Computed values

orthorhombic InAl$_{4}$N$_{5}$ [Imm2] was studied in DD-PBE0, where its calculated min. direct gap equals 3.683 eV. In the lab, Al0.8In0.2N (alloy, P63mc) shows a band gap of 4.44 eV (film, in the basal plane, 300 K, spectroscopic ellipsometry).
Within r²SCAN, triclinic Hg$_{6}$TeSe$_{5}$ [P1] (on the lattice of Cd6TeSe5) is found to have a calculated min. direct gap of 0.845 eV.
rhombohedral Na$_{4}$CdAs$_{2}$ [R$\bar{3}$m] was studied in GW (G0W0 from HSE06), where its calculated min. direct gap equals 1.775 eV.
Within r²SCAN+D3(BJ), C12H12N2S2 [P-1] (at 3 GPa) is found to have a calculated min. direct gap of 2.555 eV.
Within rVV10, C8H20Cu2I2N4S4 [P-1] (at 2 GPa) is found to have a calculated min. direct gap of 1.950 eV.
monoclinic C$_{2}$H$_{5}$N$_{3}$O$_{3}$ [Cc] (at 2 GPa) was studied in r²SCAN+rVV10, where its calculated min. direct gap equals 3.528 eV.
cyclododecasulfur (S) (+2.4% biaxial strain in the (010) plane) was studied in evGW0@r²SCAN, where its calculated min. direct gap equals 4.092 eV.
Within DD-r²SCANH, TeSe3O [P1] (+3% biaxial strain in the (001) plane) is found to have a calculated min. direct gap of 1.920 eV.
chalcopyrite CuAlSe2 [I-42d] (+1% uniaxial strain along [001]) was studied in HSE, where its calculated min. direct gap equals 2.297 eV, its orientationally averaged effective hole mass (harmonic average) equals 0.483 m_e, its E$_{strain}$ equals 0.318 meV atom⁻¹ and its stress along the uniaxial loading direction (positive for tension) equals 0.529 GPa. Experimentally, unstrained CuAlSe2 (chalcopyrite, I-42d) has a band gap of 2.65 eV (110 K, direct).
Within GLLB-SC, zinc-blende CdTe [F$\bar{4}$3m] (+4.5% shear strain between [001] and [110]) is found to have a calculated min. direct gap of 1.172 eV. Measurements on unstrained CdTe (F-43m) find a band gap of 1.56 eV (bulk).
Sb2S3 [Fddd] was studied in WC, where its calculated min. direct gap equals 0.252 eV. As measured, Sb2S3 (Pnma) has a smallest direct gap of 1.72 eV (single crystal, optical absorption).
orthorhombic RbHg$_{2}$ScTe$_{4}$ [I222] was studied in HLE16, where its calculated min. direct gap equals 1.683 eV.